compound & space group & system & theory & remark & result & experimental value \\
\hline
GeSnS2Se2 & - & 2D slab & LDA & - & calculated minimum direct band gap 0.551 eV & - \\
hexagonal CdSe & - & +1.6% (0001) biaxial strain & PW91 & without LO-TO splitting & highest optical phonon frequency at Γ 181 cm⁻¹ & - \\
VOF3 & P-421m & - & PET-OMAD-S (machine-learned potential) & doubtful: it includes the strain energy of another functional's geometry & E − E(Pnc2) -86.80 meV per atom & - \\
zinc-blende GaAs & F-43m & - & LDA & - & shear modulus (VRH average) 45.90 GPa; modulus of elasticity (Hill average) 113.9 GPa; C11 116.2 GPa; C12 51.96 GPa; C44 58.35 GPa & shear modulus = 48.8 GPa (zincblende, isotropic polycrystal average), Young's modulus = 116 GPa, C11 = 118.77 GPa (zincblende, single crystal, 298 K, adiabatic), C12 = 53.8 GPa (cubic, single crystal), C44 = 59.107 GPa (single crystal, 298 K) \\
Nb3HfCN3 & Amm2 & - & GGA-PBE & - & mean density of states in a window of roughly ±0.2 eV centred on E_F 0.302 states/eV per atom & - \\
Ga4TeSeS2 & - & 2D slab, biaxial in-plane strain ε = +2% & GGA-PBEsol & - & calculated electronic band gap 1.4 eV & - \\
Y2Sc2InN5 & I4mm & +2% biaxial strain in the (001) plane, other dimensions held & GGA-PBEsol & - & average distance from each atom to its closest neighbor 2.277 Å; shortest N–neighbor distance in the first coordination shell 2.214 Å; first-shell N bond distance (max.) 2.532 Å & - \\
Sn4In2CuAg9 & Cm & - & MACE-MPA-0 (machine-learned potential) & - & lowest zone-centre optic mode frequency (negative when imaginary) 31.36 cm⁻¹ & - \\
Nb4Ni2Rb2O13 & C2/m & - & PBE+U & - & volume 15 Å3/atom & - \\
Ge2CO6 & C222 & - & HSE & - & calculated minimum direct band gap 5.511 eV & - \\
ScGe & Fm-3m & - & LDA & without LO-TO splitting & highest optical phonon frequency at Γ 258 cm⁻¹ & - \\
Sn3GeS2Se6 & P-3m1 & -1.6% (0001) biaxial strain & PBE+D3(BJ) & - & volume 24 Å3/atom & - \\
CoPd & Cmmm & -1% uniaxial strain along [001] & GGA-PBEsol & - & volume 13 Å3/atom & - \\
SnCuLu & P63mc & +0.8% (10-10) biaxial strain & r²SCAN & - & lattice constant c 7.182 Å; volumetric mass density 9.548 g/cm³; average distance from each atom to its closest neighbor 2.725 Å; shortest Sn–neighbor distance in the first coordination shell 2.669 Å; first-shell Sn bond distance (max.) 3.233 Å; out-of-plane strain normal to (10-10) -0.543 % & unstrained SnCuLu (P63mc): a = 4.464, c = 7.09 Å (powder and single-crystal XRD) \\
PtSnSe4 & P-3m1 & - & LDA & - & mean density of states in a window of roughly ±0.2 eV centred on E_F 0.199 states/eV per atom & - \\
Ga3In4As3Sb4 & Cm & at p = 3 GPa & r²SCAN & - & volume 28 Å3/atom & - \\
Pt7Hf4Ge6 & Im-3m & - & r²SCAN & doubtful: it includes the strain energy of another functional's geometry & E_form -0.7 eV atom⁻¹ & - \\
NaLaTi2O6 & P4/mmm & -2.4% uniaxial strain along [010] & GGA-PBEsol & - & strain energy 5.669 meV per atom; uniaxial normal stress (compression negative) -6.313 GPa & - \\
ReMoS2Te2 & P3m1 & -1.6% uniaxial strain parallel to [0001] & PBE+D3(BJ) & - & mean density of states in a window of roughly ±0.2 eV centred on E_F 0.429 states/eV per atom; strain energy 1.249 meV per atom; uniaxial normal stress (compression negative) -1.226 GPa & - \\
WZ InP & - & - & r²SCAN & - & shear modulus (VRH average) 34.45 GPa; modulus of elasticity (Hill average) 88.41 GPa; C11 118.1 GPa; C12 49.14 GPa; C13 35.30 GPa & InP (F-43m): shear modulus = 34.3 GPa (isotropic average of measured elastic constants), Young's modulus = 89 GPa \\
BaFeSnTe4 & I-4 & - & GGA-PBEsol & - & largest local magnetic moment (spin contribution) 3.202 Bohr magnetons & - \\
MgNaP & P63mc & +0.75% (0001) biaxial strain & LDA & doubtful & ε_s 11 & - \\
AlTlF4 & P4/mmm & -1.5% uniaxial strain parallel to [001] & LDA & - & strain energy 0.976 meV per atom; uniaxial normal stress (compression negative) -1.506 GPa & - \\
AlGaLi2O4 & C2/m & -1% (001) biaxial strain & SevenNet-l3i5 (machine-learned potential) & - & strain energy 1.384 meV per atom; avg. in-plane stress (+ = tension) -2.580 GPa & - \\
BaSnTi2O6 & Pmm2 & - & MACE-MPA-0 (machine-learned potential) & doubtful: it relaxed to a cell whose proportions differ from the given one's by over 8% & lowest zone-centre optic mode frequency (negative when imaginary) 86.87 cm⁻¹ & - \\
Al2InAs3 & P3m1 & +2.4% uniaxial strain parallel to [0001] & GGA-PBEsol & - & volume 25 Å3/atom & - \\
Bi2Ni & P31m & same cell size and shape as PtBi2 & GGA-PBE & - & calculated electronic band gap 0.0 eV & - \\
PtNa2H4 & I4/mmm & - & r2SCAN+rVV10 & - & calculated minimum direct band gap 2.545 eV & - \\
ordered Mg0.5Zn0.5O & R-3m & -1% (0001) biaxial strain & RPBE & - & effective mass of electrons 0.27 m_0 & - \\
TiGeO4 & Pnc2 & same cell size and shape as SnGeO4 & GGA-PBE & - & lowest zone-centre optic mode frequency (negative when imaginary) 95.44 cm⁻¹; average high-frequency dielectric constant 6.422; polarization-averaged long-wavelength refractive index 2.534 & - \\
GaCuO2 & R3m & - & LDA & - & E_form -1.3 eV atom⁻¹ & - \\
ordered Sc0.6Al0.4N & C2/m & +0.75% uniaxial strain parallel to [100] & PET-OMAD-S (machine-learned potential) & - & strain energy 0.742 meV per atom; uniaxial normal stress (compression negative) 3.153 GPa & - \\